magnesium zirconium antimonide MgZrSb in P4/nmm, #129 by r²SCAN -> nearest neighbours (Mg–Sb) 2.88 Å, nearest neighbours (Zr–Sb) 3.04 Å
intermetallic Sc2MoNi9 in P4/mmm, #123 by r²SCAN -> unscreened plasma energy of free electrons 2.09 eV, least unscreened plasma energy over polarisations 1.08 eV, lowest plasmon 14.84 eV, sunlight absorbed by an opaque piece 37 %, daylight through a 10 nm film 10 %, width of hyperbolic range 0.00 eV
calcium niobium vanadium oxide Ca2NbVO6 in P2_1/c, #14 by HSE06 -> calculated band gap 2.30 eV
C16H20Cl2FeMnN6O2 in P-1 by r2SCAN+rVV10 -> electrons per atom (filled shells, O 2p) 5.0, band centre from the valence band top (filled shells, O 2p) -5.88 eV, electrons per atom (filled shells, N 2p) 3.0, band centre from the valence band top (filled shells, N 2p) -5.46 eV, electrons per atom (filled shells, H 1s) 0.6, band centre from the valence band top (filled shells, H 1s) -7.47 eV
intermetallic Ca3Pd2Sn7 in Cmmm, #65 by r²SCAN -> absorption of a small sphere in water (400 to 700 nm) 18 μm²/μm³, absorption of a small sphere in water (700 to 1350 nm) 5.0 μm²/μm³
TlGeF5 in C2/c, #15 by r2SCAN shifted to the HSE06 gap -> refractive index at long wavelengths 1.61, electronic permittivity 2.58, refractive index at 589 nm 1.63, birefringence at long wavelengths 0.028, birefringence at 589 nm 0.033, Abbe number 42
FrFeF3 in C2/m by HSE06 -> sizes of the largest moments within atomic spheres (Fe) 3.51 μB
intermetallic SrCa6La in C2/m, #12 by r²SCAN -> nearest neighbours (Ca–Ca) 3.82 Å, nearest neighbours (Ca–La) 3.87 Å, nearest neighbours (Sr–Ca) 4.00 Å
Li6AlSb3 in P21/m, 121Sb Mössbauer spectrum by r²SCAN -> mean isomer shift against InSb 1.30 mm/s
intermetallic Ti4NbIn5 in P4/mmm, #123 by r²SCAN -> elastic constant (C11) 193 GPa, elastic constant (C12) 42.8 GPa, elastic constant (C13) 69.0 GPa, elastic constant (C33) 150 GPa, elastic constant (C44) 83.9 GPa, elastic constant (C66) 36.6 GPa
La2BiH2I in P-3m1, #164 by r²SCAN -> volume 24.4 Å³ per atom
Cd(BH4)2 in P42nm by r²SCAN -> field gradient Vzz (Cd) -1.62 ×10²¹ V/m², field gradient's asymmetry (Cd) 0.48, field gradient Vzz (B) 1.01 ×10²¹ V/m², field gradient's asymmetry (B) 0.33, quadrupole coupling size (B) 0.988 MHz, highest NQR line (B) 0.503 MHz
Ag12Al3Sn in P4/mmm by r²SCAN -> permittivity at 633 nm (ε1) -19, permittivity at 633 nm (ε2) 9.5
perovskite LaZrO2N by r2SCAN + SOC -> valence spin splitting 0.00 meV, valence spin splitting coefficient α 0.00 eV Å, conduction spin splitting 0.00 meV, conduction spin splitting coefficient α 0.00 eV Å
Sr2Ir4AlGe3 in P-4m2 by r²SCAN -> colour CIELAB (L*) 76, colour CIELAB (a*) 5, colour CIELAB (b*) -1, colour CIELAB (C*) 5
intermetallic TaW in Cmme, #67 by r²SCAN -> elastic constant (C44) 97.7 GPa, elastic constant (C55) 120 GPa, elastic constant (C66) 68.8 GPa
intermetallic Ti4Ir5Cu in P4/mmm, #123 by r²SCAN -> resistivity times mean free path along worst axis 147 ×10⁻¹⁶ Ω m²
intermetallic Hf11Co4Al9 in Cmmm, #65 by r²SCAN -> field gradient Vzz (Co) 7.50 ×10²¹ V/m², field gradient's asymmetry (Co) 0.07, quadrupole coupling size (Co) 76.2 MHz, highest NQR line (Co) 16.3 MHz
intermetallic Ba2MgIn3Al4 in P-4m2, #115 by r²SCAN -> resistivity times mean free path along worst axis 112 ×10⁻¹⁶ Ω m²
Sr2Pd3CuSb4 in P-4m2 by r²SCAN -> states at the Fermi level 0.38 per eV per atom
intermetallic ZnGaSn in F-43m, #216 by r²SCAN -> volume 21.4 Å³ per atom
tantalum gallium germanide Ta5Ga2Ge in I4/mcm, #140 by r²SCAN -> quadrupole coupling size (Ge) 45.0 MHz, highest NQR line (Ge) 7.49 MHz
intermetallic CaNiRuGa2 in I-4m2, #119 by r²SCAN -> mean Bader basin volume (Ca) 13.7 Å³, mean Bader basin volume (Ni) 16.1 Å³, mean Bader basin volume (Ru) 21.5 Å³, mean Bader basin volume (Ga) 18.1 Å³
hafnium vanadium fluoride HfVF6 in Fm-3m, #225 by r2SCAN+U -> volume 16.9 Å³ per atom [experiment: volume = 16.25 Å³/atom (diffraction)]
CuSiF6·4H2O in P21/c by r2SCAN+rVV10 -> gap slope with pressure -23.2 meV/GPa, calculated gap slope with log volume 0.72 eV, calculated least direct gap slope with log volume 0.79 eV, log moment slope with log volume 0.00, hydrostatic bulk modulus 30.9 GPa
intermetallic MgZrPt2Bi2 in I-42d, #122 by r²SCAN -> sunlight absorbed by an opaque piece 53 %, daylight through a 10 nm film 21 %, width of hyperbolic range 0.00 eV, mean interband ε2 from 800 to 2500 nm 15
Au2Ge2Bi in I4/mmm by r²SCAN -> absorption of a small sphere in water (400 to 700 nm) 9.0 μm²/μm³, absorption of a small sphere in water (700 to 1350 nm) 2.6 μm²/μm³
rhodium chromium silicide Rh2CrSi in Cmcm, #63 by r²SCAN -> resistivity times mean free path along worst axis 35.3 ×10⁻¹⁶ Ω m²
intermetallic EuAuIn2 in Cmcm, #63 by r²SCAN -> plasma frequency 3.54 eV, rms Fermi velocity 5.08 ×10⁵ m/s, resistivity times mean free path 22.2 ×10⁻¹⁶ Ω m², lowest plasma frequency 3.21 eV, highest plasma frequency 4.08 eV, resistivity times mean free path along best axis 16.6 ×10⁻¹⁶ Ω m²
scandium telluride Sc2Te3 in C2/m, #12 by r2SCAN+rVV10 -> electrons per atom (filled shells, Sc 3d) 1.7, band centre from the valence band top (filled shells, Sc 3d) -2.57 eV, electrons per atom (filled shells, Te 5s) 1.8, band centre from the valence band top (filled shells, Te 5s) -11.04 eV, electrons per atom (filled shells, Te 5p) 4.6, band centre from the valence band top (filled shells, Te 5p) -2.62 eV
intermetallic CoNiPt4 in P4/mmm, #123 by r²SCAN -> site moments (Co) 2.27 μB, site moments (Ni) 1.09 μB
cesium barium neptunium fluoride Cs2BaNpF8 in I-4m2, #119 by r²SCAN -> energy above hull 27 meV/atom, cohesive energy 4.97 eV/atom, density 5.40 g/cm³, formation energy with spin-orbit coupling -3.735 eV/atom